DFT results

When VMoGe4 (P21/m, #11) is calculated with DFT-PBEsol, the lattice constant a is 6.304 Å, the lattice constant b is 3.396 Å, the lattice constant c is 8.534 Å, the density is 7.951 g/cm³, the mean distance to the nearest neighbour is 2.557 Å and the β of the conventional cell is 90.06 °.

We ran DFT-PBE on MgGeO3 (C2/m) (on the lattice of MgSiO3) and found that its bulk modulus is 162 GPa. In the lab, MgGeO3 (R-3) shows a bulk modulus of 180 GPa (single crystal, high-pressure single-crystal X-ray diffraction).

We ran DFT-r2SCAN on LiLaV3O8 (P3, #143) and found that its magnetic moment is 0.23 μB/atom.

We ran RPBE on Ge2ZrTiO6 (Pmm2, #25) and found that its computed band gap is 1.62 eV.

When CSi2O6 (C2, #5) is calculated with MACE-MPA-0 (machine-learned potential), the volume is 10.7 Å³/atom.

We ran PET-MAD-S 1.6 (machine-learned potential) on AgCuIn4 (I422) (+1% uniaxial strain along [001]) and found that its energy relative to the unstrained cell is 0.352 meV/atom and its uniaxial stress, positive in tension is 0.511 GPa.

When GeSiO4 (P-421m, #113) (+0.5% uniaxial strain along [001]) is calculated with rigid-ion Morse (force field), the energy relative to the unstrained cell is 0.292 meV/atom and the uniaxial stress, positive in tension is 2.153 GPa.

We ran DFT (LDA) on cinnabar (HgS) (P3221, #154) (-3% biaxial strain in the (0001) plane, other dimensions held) and found that its electron effective mass is 0.67 m_e. Experiment gives unstrained HgS (sphalerite, F-43m) an electron mass of 0.045 m_e.

When Zr3O (R-3c, #167) is calculated with DFT-r2SCAN, the formation energy is -1.53 eV/atom.

We ran SevenNet-l3i5 (machine-learned potential) on cubic PbZrO3 (Pm-3m, #221) and found that its volume is 14.9 Å³/atom. Measurements on PbZrO3 (Pbam) find a volume of 14.25 Å³/atom (300 K, diffraction).

When CuCoS2 (P-6m2) is calculated with SevenNet-0 (machine-learned potential) (remark: doubtful: it includes the strain energy of another functional's geometry), the formation energy is -0.09 eV/atom.

When Co3Au (Pm-3m, #221) (+1.5% uniaxial strain along [111]) is calculated with DFT-PBEsol, the magnetic moment is 1.32 μB/atom.

We ran DFT-PBE on AuGa3 (Pm-3n, #223) (remark: doubtful) and found that its density of states within about 0.2 eV of the Fermi level is 0.443 states/eV per atom.

We ran rev-vdW-DF2 on Ga2PCl (R3m, #160) and found that its volume is 25.5 Å³/atom.

We ran DFT-PBE on CoSb2 (Pa-3, #205) and found that its formation energy is -0.02 eV/atom. In the lab, CoSb2 (P21/c) shows a formation enthalpy of -54 kJ/mol (298 K).

We ran DFT-PBE on Ga3AlP4 (Pmm2) (-3% uniaxial strain along [001], other dimensions held) and found that its mean distance to the nearest neighbour is 2.358 Å, its shortest distance from Al to its first shell of neighbours is 2.355 Å and its longest distance from Al to its first shell of neighbours is 2.357 Å.

We ran AM05 on Rb2GeS3 (C2/m, #12) (+1.5% biaxial strain in the (001) plane) and found that its energy relative to the unstrained cell is 1.426 meV/atom and its mean in-plane stress, positive in tension is 0.414 GPa.

When Hf2SnSiO8 (I-4m2, #119) (-4.5% biaxial strain in the (110) plane, other dimensions held) is calculated with LAK, the computed smallest direct gap is 5.211 eV.

When Mn3Ir3Sn2 (P4mm, #99) is calculated with DFT-r2SCAN, the magnetic moment is 1.29 μB/atom.

When PtNiAl3 (P3m1, #156) is calculated with SevenNet-0 (machine-learned potential), the elastic constant C44 is 31.44 GPa, the Poisson's ratio (Hill average) is 0.373, the longitudinal speed of sound in a polycrystal is 5.048 km/s, the transverse speed of sound in a polycrystal is 2.273 km/s and the elastic Debye temperature is 308.7 K.

When LuNbO4 (Cmmm, #65) is calculated with SevenNet-l3i5 (machine-learned potential), the shear modulus (Hill average) is 76.67 GPa and the Young's modulus (Hill average) is 201.3 GPa.

When Sr2ZrSnO6 (Amm2, #38) is calculated with rigid-ion Morse (force field) (remark: doubtful), the shear modulus (Hill average) is 97.39 GPa, the Young's modulus (Hill average) is 244.9 GPa, the Poisson's ratio (Hill average) is 0.257, the longitudinal speed of sound in a polycrystal is 7.216 km/s, the transverse speed of sound in a polycrystal is 4.124 km/s and the elastic Debye temperature is 566.7 K.

We ran PET-MAD-S 1.6 (machine-learned potential) on ZrSiC2 (P3m1, #156) and found that its formation energy is -0.16 eV/atom.

We ran DFT-PBE on GeSi3O8 (P2/m, #10) and found that its hole mass (harmonic mean over directions) is 1.318 m_e, its shear modulus (Hill average) is 176.0 GPa, its Young's modulus (Hill average) is 428.1 GPa, its Poisson's ratio (Hill average) is 0.216 and its longitudinal speed of sound in a polycrystal is 10.21 km/s.

We ran DFT-r2SCAN on SnWO5 (Pmm2, #25) and found that its computed band gap is 0.55 eV.

When Al4PAsSb2 (Ama2, #40) is calculated with MACE-MPA-0 (machine-learned potential), the volume is 25.4 Å³/atom.

When InGaPSb (P3m1, #156) (+1% biaxial strain in the (0001) plane) is calculated with PET-MAD-S 1.6 (machine-learned potential), the energy relative to the unstrained cell is 1.682 meV/atom and the mean in-plane stress, positive in tension is 0.944 GPa.

When Ti2MoPtSi4 (Pm, #6) (at 4 GPa) is calculated with DFT-PBEsol, the density of states within about 0.2 eV of the Fermi level is 0.465 states/eV per atom.

When ZnSiO3 (R3c, #161) is calculated with PET-OMat-S (machine-learned potential), the shear modulus (Hill average) is 135.8 GPa, the Young's modulus (Hill average) is 340.5 GPa, the elastic constant C11 is 474.2 GPa, the elastic constant C12 is 176.5 GPa, the elastic constant C13 is 108.2 GPa and the elastic constant C33 is 370.6 GPa.

When KTl2CrO3 (Pnma, #62) is calculated with PBE+U, the volume is 20.1 Å³/atom.

We ran PBE+U on Lu2MnPtO6 (P21/c) and found that its formation energy is -2.75 eV/atom.

We ran DFT-PBEsol on NbTaSi2 (Pmm2) and found that its volume is 15.6 Å³/atom.